With r²SCAN, we obtain for Cu$_{2}$MgSiSe$_{4}$ (Pmn2$_{1}$) a κ$_{lat}$ along the a axis at 300 K from the phonon Boltzmann equation in r2SCAN of 3.74 W/mK, a lattice contribution to the thermal conductivity along b at 300 K (Boltzmann transport, r2SCAN meta-GGA) of 3.10 W/mK, a lattice thermal conductivity along the c axis at 300 K (BTE, r2SCAN) of 3.69 W/mK, a Λ$_{50}$ at 300 K (phonon BTE, r2SCAN) of 133.4 nm, a directionally averaged lattice thermal conductivity κ$_{l}$ at 300 K for a monoisotopic composition (Peierls–Boltzmann equation, r2SCAN) of 3.56 W/mK and a Γ$_{4ph}$/Γ$_{total}$ of heat-carrying phonons at 300 K (r2SCAN, BTE) of 13.6 %.
With r2SCAN+rVV10, we obtain for LiGaGe-type LiBeSb (P6$_{3}$mc) a κ$_{lat}$ along the a axis at 300 K from the phonon Boltzmann equation in r2SCAN of 9.78 W/mK, a lattice contribution to the thermal conductivity along b at 300 K (Boltzmann transport, r2SCAN meta-GGA) of 9.78 W/mK, a lattice thermal conductivity along the c axis at 300 K (BTE, r2SCAN) of 11.93 W/mK, a Λ$_{50}$ at 300 K (phonon BTE, r2SCAN) of 43.8 nm, a directionally averaged lattice thermal conductivity κ$_{l}$ at 300 K for a monoisotopic composition (Peierls–Boltzmann equation, r2SCAN) of 10.72 W/mK and a Γ$_{4ph}$/Γ$_{total}$ of heat-carrying phonons at 300 K (r2SCAN, BTE) of 17.0 %.
Calculations on LiZnAsO4 (Imma) with r²SCAN yield a κ$_{lat}$ along the a axis at 300 K from the phonon Boltzmann equation in r2SCAN of 6.94 W/mK, a lattice contribution to the thermal conductivity along b at 300 K (Boltzmann transport, r2SCAN meta-GGA) of 10.23 W/mK, a lattice thermal conductivity along the c axis at 300 K (BTE, r2SCAN) of 6.95 W/mK, a Λ$_{50}$ at 300 K (phonon BTE, r2SCAN) of 37.1 nm, a directionally averaged lattice thermal conductivity κ$_{l}$ at 300 K for a monoisotopic composition (Peierls–Boltzmann equation, r2SCAN) of 8.16 W/mK and a Γ$_{4ph}$/Γ$_{total}$ of heat-carrying phonons at 300 K (r2SCAN, BTE) of 5.8 %.
Calculations on Al$_{4}$SnSb$_{2}$Te (I-42m) with r2SCAN+rVV10 yield a κ$_{lat}$ along the a axis at 300 K from the phonon Boltzmann equation in r2SCAN of 28.18 W/mK, a lattice contribution to the thermal conductivity along b at 300 K (Boltzmann transport, r2SCAN meta-GGA) of 28.18 W/mK, a lattice thermal conductivity along the c axis at 300 K (BTE, r2SCAN) of 24.74 W/mK, a Λ$_{50}$ at 300 K (phonon BTE, r2SCAN) of 266.4 nm, a directionally averaged lattice thermal conductivity κ$_{l}$ at 300 K for a monoisotopic composition (Peierls–Boltzmann equation, r2SCAN) of 28.57 W/mK and a r2SCAN+rVV10 four-phonon scattering fraction for heat-carrying modes at 300 K of 14.4 %.
With r2SCAN+rVV10, we obtain for Hg$_{2}$CdTe$_{2}$S (Cmc2$_{1}$) a κ$_{lat}$ along the a axis at 300 K from the phonon Boltzmann equation in r2SCAN of 0.40 W/mK, a lattice contribution to the thermal conductivity along b at 300 K (Boltzmann transport, r2SCAN meta-GGA) of 0.43 W/mK, a lattice thermal conductivity along the c axis at 300 K (BTE, r2SCAN) of 0.51 W/mK, a Λ$_{50}$ at 300 K (phonon BTE, r2SCAN) of 6.5 nm, a directionally averaged lattice thermal conductivity κ$_{l}$ at 300 K for a monoisotopic composition (Peierls–Boltzmann equation, r2SCAN) of 0.45 W/mK and a Γ$_{4ph}$/Γ$_{total}$ of heat-carrying phonons at 300 K (r2SCAN, BTE) of 38.7 %.
With r²SCAN, we obtain for orthorhombic Sr$_{2}$ScGaO$_{5}$ a κ$_{lat}$ along the a axis at 300 K from the phonon Boltzmann equation in r2SCAN of 3.05 W/mK, a lattice contribution to the thermal conductivity along b at 300 K (Boltzmann transport, r2SCAN meta-GGA) of 3.13 W/mK, a lattice thermal conductivity along the c axis at 300 K (BTE, r2SCAN) of 3.14 W/mK, a Λ$_{50}$ at 300 K (phonon BTE, r2SCAN) of 30.4 nm, a directionally averaged lattice thermal conductivity κ$_{l}$ at 300 K for a monoisotopic composition (Peierls–Boltzmann equation, r2SCAN) of 3.11 W/mK and a Γ$_{4ph}$/Γ$_{total}$ of heat-carrying phonons at 300 K (r2SCAN, BTE) of 10.4 %.
Calculations on Y$_{3}$Au$_{3}$Sb$_{4}$ (I-43d) with r²SCAN yield a κ$_{lat}$ along the a axis at 300 K from the phonon Boltzmann equation in r2SCAN of 1.37 W/mK, a lattice contribution to the thermal conductivity along b at 300 K (Boltzmann transport, r2SCAN meta-GGA) of 1.37 W/mK, a lattice thermal conductivity along the c axis at 300 K (BTE, r2SCAN) of 1.37 W/mK, a Λ$_{50}$ at 300 K (phonon BTE, r2SCAN) of 48.7 nm, a Γ$_{4ph}$/Γ$_{total}$ of heat-carrying phonons at 300 K (r2SCAN, BTE) of 5.3 % and a lattice thermal conductivity along the most conductive direction at 300 K (BTE, r2SCAN) of 1.37 W/mK.
Calculations on Tm$_{2}$O$_{2}$(CN$_{2}$) (P-3m1) with r²SCAN yield a κ$_{lat}$ along the a axis at 300 K from the phonon Boltzmann equation in r2SCAN of 10.36 W/mK, a lattice contribution to the thermal conductivity along b at 300 K (Boltzmann transport, r2SCAN meta-GGA) of 10.36 W/mK, a lattice thermal conductivity along the c axis at 300 K (BTE, r2SCAN) of 6.14 W/mK, a Λ$_{50}$ at 300 K (phonon BTE, r2SCAN) of 28.5 nm, a directionally averaged lattice thermal conductivity κ$_{l}$ at 300 K for a monoisotopic composition (Peierls–Boltzmann equation, r2SCAN) of 8.96 W/mK and a Γ$_{4ph}$/Γ$_{total}$ of heat-carrying phonons at 300 K (r2SCAN, BTE) of 11.9 %.
With r2SCAN+rVV10, we obtain for Ca$_{2}$MnAs$_{2}$ (Ibam) (remark: without scattering by spins) a κ$_{lat}$ along the a axis at 300 K from the phonon Boltzmann equation in r2SCAN of 3.51 W/mK, a lattice contribution to the thermal conductivity along b at 300 K (Boltzmann transport, r2SCAN meta-GGA) of 2.61 W/mK, a lattice thermal conductivity along the c axis at 300 K (BTE, r2SCAN) of 4.58 W/mK, a directionally averaged lattice thermal conductivity κ$_{l}$ at 300 K for a monoisotopic composition (Peierls–Boltzmann equation, r2SCAN) of 3.58 W/mK and a lattice thermal conductivity along the most conductive direction at 300 K (BTE, r2SCAN) of 4.58 W/mK.
Calculations on MgGa10O16 (R3m) with r²SCAN yield a κ$_{lat}$ along the a axis at 300 K from the phonon Boltzmann equation in r2SCAN of 12.60 W/mK, a lattice contribution to the thermal conductivity along b at 300 K (Boltzmann transport, r2SCAN meta-GGA) of 12.60 W/mK, a lattice thermal conductivity along the c axis at 300 K (BTE, r2SCAN) of 13.63 W/mK, a Λ$_{50}$ at 300 K (phonon BTE, r2SCAN) of 100.6 nm, a directionally averaged lattice thermal conductivity κ$_{l}$ at 300 K for a monoisotopic composition (Peierls–Boltzmann equation, r2SCAN) of 13.04 W/mK and a Γ$_{4ph}$/Γ$_{total}$ of heat-carrying phonons at 300 K (r2SCAN, BTE) of 3.7 %.
Calculations on Mg$_{2}$SnSiP$_{4}$ (I-4) with r²SCAN yield a κ$_{lat}$ along the a axis at 300 K from the phonon Boltzmann equation in r2SCAN of 17.06 W/mK, a lattice contribution to the thermal conductivity along b at 300 K (Boltzmann transport, r2SCAN meta-GGA) of 17.06 W/mK, a lattice thermal conductivity along the c axis at 300 K (BTE, r2SCAN) of 16.59 W/mK, a Λ$_{50}$ at 300 K (phonon BTE, r2SCAN) of 224.8 nm, a directionally averaged lattice thermal conductivity κ$_{l}$ at 300 K for a monoisotopic composition (Peierls–Boltzmann equation, r2SCAN) of 17.73 W/mK and a Γ$_{4ph}$/Γ$_{total}$ of heat-carrying phonons at 300 K (r2SCAN, BTE) of 5.8 %.
Experimentally, AgIn5Te8 (P-42m) has a thermal conductivity of 1.08 W/(m K) (polycrystal, 295 K, laser flash). With r²SCAN, we obtain for AgIn$_{5}$Te$_{8}$ (P-42m) a κ$_{lat}$ along the a axis at 300 K from the phonon Boltzmann equation in r2SCAN of 2.27 W/mK, a lattice contribution to the thermal conductivity along b at 300 K (Boltzmann transport, r2SCAN meta-GGA) of 2.27 W/mK, a lattice thermal conductivity along the c axis at 300 K (BTE, r2SCAN) of 1.20 W/mK, a Λ$_{50}$ at 300 K (phonon BTE, r2SCAN) of 49.0 nm, a directionally averaged lattice thermal conductivity κ$_{l}$ at 300 K for a monoisotopic composition (Peierls–Boltzmann equation, r2SCAN) of 1.93 W/mK and a Γ$_{4ph}$/Γ$_{total}$ of heat-carrying phonons at 300 K (r2SCAN, BTE) of 17.1 %.
Calculations on Cu$_{2}$ZnGeTeSe$_{3}$ (Cm) with r²SCAN (remark: without scattering by electrons) yield a κ$_{lat}$ along the a axis at 300 K from the phonon Boltzmann equation in r2SCAN of 6.63 W/mK, a lattice contribution to the thermal conductivity along b at 300 K (Boltzmann transport, r2SCAN meta-GGA) of 6.45 W/mK, a lattice thermal conductivity along the c axis at 300 K (BTE, r2SCAN) of 6.01 W/mK, a directionally averaged lattice thermal conductivity κ$_{l}$ at 300 K for a monoisotopic composition (Peierls–Boltzmann equation, r2SCAN) of 6.40 W/mK and a lattice thermal conductivity along the most conductive direction at 300 K (BTE, r2SCAN) of 6.64 W/mK.
Calculations on Cd4TeSe3 (R3m) with r2SCAN+rVV10 yield a κ$_{lat}$ along the a axis at 300 K from the phonon Boltzmann equation in r2SCAN of 3.69 W/mK, a lattice contribution to the thermal conductivity along b at 300 K (Boltzmann transport, r2SCAN meta-GGA) of 3.69 W/mK, a lattice thermal conductivity along the c axis at 300 K (BTE, r2SCAN) of 3.41 W/mK, a Λ$_{50}$ at 300 K (phonon BTE, r2SCAN) of 79.1 nm, a directionally averaged lattice thermal conductivity κ$_{l}$ at 300 K for a monoisotopic composition (Peierls–Boltzmann equation, r2SCAN) of 3.65 W/mK and a Γ$_{4ph}$/Γ$_{total}$ of heat-carrying phonons at 300 K (r2SCAN, BTE) of 33.0 %.
Calculations on indium titanate (Pnma) with r²SCAN yield a κ$_{lat}$ along the a axis at 300 K from the phonon Boltzmann equation in r2SCAN of 5.29 W/mK, a lattice contribution to the thermal conductivity along b at 300 K (Boltzmann transport, r2SCAN meta-GGA) of 5.90 W/mK, a lattice thermal conductivity along the c axis at 300 K (BTE, r2SCAN) of 4.49 W/mK, a Λ$_{50}$ at 300 K (phonon BTE, r2SCAN) of 50.1 nm, a directionally averaged lattice thermal conductivity κ$_{l}$ at 300 K for a monoisotopic composition (Peierls–Boltzmann equation, r2SCAN) of 5.24 W/mK and a Γ$_{4ph}$/Γ$_{total}$ of heat-carrying phonons at 300 K (r2SCAN, BTE) of 5.8 %.
Calculations on Zr$_{3}$SnO$_{8}$ (P-43m) with r²SCAN yield a κ$_{lat}$ along the a axis at 300 K from the phonon Boltzmann equation in r2SCAN of 4.08 W/mK, a lattice contribution to the thermal conductivity along b at 300 K (Boltzmann transport, r2SCAN meta-GGA) of 4.08 W/mK, a lattice thermal conductivity along the c axis at 300 K (BTE, r2SCAN) of 4.08 W/mK, a Λ$_{50}$ at 300 K (phonon BTE, r2SCAN) of 5.1 nm, a directionally averaged lattice thermal conductivity κ$_{l}$ at 300 K for a monoisotopic composition (Peierls–Boltzmann equation, r2SCAN) of 4.10 W/mK and a Γ$_{4ph}$/Γ$_{total}$ of heat-carrying phonons at 300 K (r2SCAN, BTE) of 12.6 %.
Calculations on RhTe$_{6}$I$_{3}$ (R-3c) with r2SCAN+rVV10 yield a κ$_{lat}$ along the a axis at 300 K from the phonon Boltzmann equation in r2SCAN of 0.46 W/mK, a lattice contribution to the thermal conductivity along b at 300 K (Boltzmann transport, r2SCAN meta-GGA) of 0.46 W/mK, a lattice thermal conductivity along the c axis at 300 K (BTE, r2SCAN) of 1.79 W/mK, a Λ$_{50}$ at 300 K (phonon BTE, r2SCAN) of 12.0 nm, a directionally averaged lattice thermal conductivity κ$_{l}$ at 300 K for a monoisotopic composition (Peierls–Boltzmann equation, r2SCAN) of 0.91 W/mK and a Γ$_{4ph}$/Γ$_{total}$ of heat-carrying phonons at 300 K (r2SCAN, BTE) of 17.0 %.
With r²SCAN, we obtain for CaIn$_{10}$O$_{16}$ (R3m) a κ$_{lat}$ along the a axis at 300 K from the phonon Boltzmann equation in r2SCAN of 5.86 W/mK, a lattice contribution to the thermal conductivity along b at 300 K (Boltzmann transport, r2SCAN meta-GGA) of 5.86 W/mK, a lattice thermal conductivity along the c axis at 300 K (BTE, r2SCAN) of 5.32 W/mK, a Λ$_{50}$ at 300 K (phonon BTE, r2SCAN) of 55.2 nm, a directionally averaged lattice thermal conductivity κ$_{l}$ at 300 K for a monoisotopic composition (Peierls–Boltzmann equation, r2SCAN) of 5.68 W/mK and a Γ$_{4ph}$/Γ$_{total}$ of heat-carrying phonons at 300 K (r2SCAN, BTE) of 4.9 %.
With r²SCAN, we obtain for PdGeS (Pca21) a κ$_{lat}$ along the a axis at 300 K from the phonon Boltzmann equation in r2SCAN of 17.91 W/mK, a lattice contribution to the thermal conductivity along b at 300 K (Boltzmann transport, r2SCAN meta-GGA) of 14.74 W/mK, a lattice thermal conductivity along the c axis at 300 K (BTE, r2SCAN) of 19.45 W/mK, a Λ$_{50}$ at 300 K (phonon BTE, r2SCAN) of 122.7 nm, a directionally averaged lattice thermal conductivity κ$_{l}$ at 300 K for a monoisotopic composition (Peierls–Boltzmann equation, r2SCAN) of 18.29 W/mK and a Γ$_{4ph}$/Γ$_{total}$ of heat-carrying phonons at 300 K (r2SCAN, BTE) of 3.0 %.
With r²SCAN, we obtain for MoSi2-type OsAl$_{2}$ a κ$_{lat}$ along the a axis at 300 K from the phonon Boltzmann equation in r2SCAN of 23.37 W/mK, a lattice contribution to the thermal conductivity along b at 300 K (Boltzmann transport, r2SCAN meta-GGA) of 23.37 W/mK, a lattice thermal conductivity along the c axis at 300 K (BTE, r2SCAN) of 22.79 W/mK, a Λ$_{50}$ at 300 K (phonon BTE, r2SCAN) of 67.0 nm, a directionally averaged lattice thermal conductivity κ$_{l}$ at 300 K for a monoisotopic composition (Peierls–Boltzmann equation, r2SCAN) of 23.56 W/mK and a Γ$_{4ph}$/Γ$_{total}$ of heat-carrying phonons at 300 K (r2SCAN, BTE) of 3.0 %.
Calculations on Lu2ZnS4 (Pnma) with r²SCAN yield a κ$_{lat}$ along the a axis at 300 K from the phonon Boltzmann equation in r2SCAN of 3.82 W/mK, a lattice contribution to the thermal conductivity along b at 300 K (Boltzmann transport, r2SCAN meta-GGA) of 5.22 W/mK, a lattice thermal conductivity along the c axis at 300 K (BTE, r2SCAN) of 5.10 W/mK, a Λ$_{50}$ at 300 K (phonon BTE, r2SCAN) of 134.7 nm, a directionally averaged lattice thermal conductivity κ$_{l}$ at 300 K for a monoisotopic composition (Peierls–Boltzmann equation, r2SCAN) of 4.74 W/mK and a Γ$_{4ph}$/Γ$_{total}$ of heat-carrying phonons at 300 K (r2SCAN, BTE) of 7.3 %.
With r²SCAN, we obtain for Ca$_{3}$AlAs$_{3}$ (Pnma) a κ$_{lat}$ along the a axis at 300 K from the phonon Boltzmann equation in r2SCAN of 1.79 W/mK, a lattice contribution to the thermal conductivity along b at 300 K (Boltzmann transport, r2SCAN meta-GGA) of 3.68 W/mK, a lattice thermal conductivity along the c axis at 300 K (BTE, r2SCAN) of 1.52 W/mK, a Λ$_{50}$ at 300 K (phonon BTE, r2SCAN) of 16.4 nm, a directionally averaged lattice thermal conductivity κ$_{l}$ at 300 K for a monoisotopic composition (Peierls–Boltzmann equation, r2SCAN) of 2.35 W/mK and a Γ$_{4ph}$/Γ$_{total}$ of heat-carrying phonons at 300 K (r2SCAN, BTE) of 6.7 %.
Calculations on In$_{2}$PbTe (I-42d) with r2SCAN+rVV10 (remark: without scattering by electrons; metallic, and in good metals electrons carry most of the heat; the lattice part leaves out scattering by electrons, so may be too high) yield a κ$_{lat}$ along the a axis at 300 K from the phonon Boltzmann equation in r2SCAN of 1.25 W/mK, a lattice contribution to the thermal conductivity along b at 300 K (Boltzmann transport, r2SCAN meta-GGA) of 1.25 W/mK, a lattice thermal conductivity along the c axis at 300 K (BTE, r2SCAN) of 1.05 W/mK, a directionally averaged lattice thermal conductivity κ$_{l}$ at 300 K for a monoisotopic composition (Peierls–Boltzmann equation, r2SCAN) of 1.19 W/mK and a lattice thermal conductivity along the most conductive direction at 300 K (BTE, r2SCAN) of 1.25 W/mK.
Calculations on Sc$_{2}$TiO$_{5}$ (Cmc2$_{1}$) with r²SCAN yield a κ$_{lat}$ along the a axis at 300 K from the phonon Boltzmann equation in r2SCAN of 9.60 W/mK, a lattice contribution to the thermal conductivity along b at 300 K (Boltzmann transport, r2SCAN meta-GGA) of 7.75 W/mK, a lattice thermal conductivity along the c axis at 300 K (BTE, r2SCAN) of 9.47 W/mK, a Λ$_{50}$ at 300 K (phonon BTE, r2SCAN) of 51.1 nm, a directionally averaged lattice thermal conductivity κ$_{l}$ at 300 K for a monoisotopic composition (Peierls–Boltzmann equation, r2SCAN) of 8.95 W/mK and a Γ$_{4ph}$/Γ$_{total}$ of heat-carrying phonons at 300 K (r2SCAN, BTE) of 7.5 %.
With r2SCAN+D4, we obtain for alpha-MoO3 (Pnma) a κ$_{lat}$ along the a axis at 300 K from the phonon Boltzmann equation in r2SCAN of 2.11 W/mK, a lattice contribution to the thermal conductivity along b at 300 K (Boltzmann transport, r2SCAN meta-GGA) of 11.30 W/mK, a lattice thermal conductivity along the c axis at 300 K (BTE, r2SCAN) of 9.31 W/mK, a Γ$_{4ph}$/Γ$_{total}$ of heat-carrying phonons at 300 K (r2SCAN, BTE) of 12.0 %, a Λ$_{50}$ at 300 K (phonon BTE, r2SCAN) of 13.8 nm and a directionally averaged lattice thermal conductivity κ$_{l}$ at 300 K for a monoisotopic composition (Peierls–Boltzmann equation, r2SCAN) of 7.65 W/mK.
Experiment gives SnO2 (rutile, P42/mnm) a thermal conductivity of 55 W/(m K) (in the basal plane). Experiment gives SnO2 (tetragonal, P42/mnm) a thermal conductivity of 51.4 W/(m K) (single crystal, along c, 298 K, laser flash). With r2SCAN+rVV10, we obtain for α-PbO2-type tin dioxide a κ$_{lat}$ along the a axis at 300 K from the phonon Boltzmann equation in r2SCAN of 27.52 W/mK, a lattice contribution to the thermal conductivity along b at 300 K (Boltzmann transport, r2SCAN meta-GGA) of 25.11 W/mK, a lattice thermal conductivity along the c axis at 300 K (BTE, r2SCAN) of 31.80 W/mK, a Λ$_{50}$ at 300 K (phonon BTE, r2SCAN) of 96.8 nm, a directionally averaged lattice thermal conductivity κ$_{l}$ at 300 K for a monoisotopic composition (Peierls–Boltzmann equation, r2SCAN) of 29.29 W/mK and a Γ$_{4ph}$/Γ$_{total}$ of heat-carrying phonons at 300 K (r2SCAN, BTE) of 2.4 %.
With r²SCAN, we obtain for Cu$_{3}$Te$_{2}$S (Cmcm) (remark: without scattering by electrons; metallic, and in good metals electrons carry most of the heat; the lattice part leaves out scattering by electrons, so may be too high) a κ$_{lat}$ along the a axis at 300 K from the phonon Boltzmann equation in r2SCAN of 2.88 W/mK, a lattice contribution to the thermal conductivity along b at 300 K (Boltzmann transport, r2SCAN meta-GGA) of 2.86 W/mK, a lattice thermal conductivity along the c axis at 300 K (BTE, r2SCAN) of 1.42 W/mK, a directionally averaged lattice thermal conductivity κ$_{l}$ at 300 K for a monoisotopic composition (Peierls–Boltzmann equation, r2SCAN) of 2.40 W/mK and a lattice thermal conductivity along the most conductive direction at 300 K (BTE, r2SCAN) of 2.88 W/mK.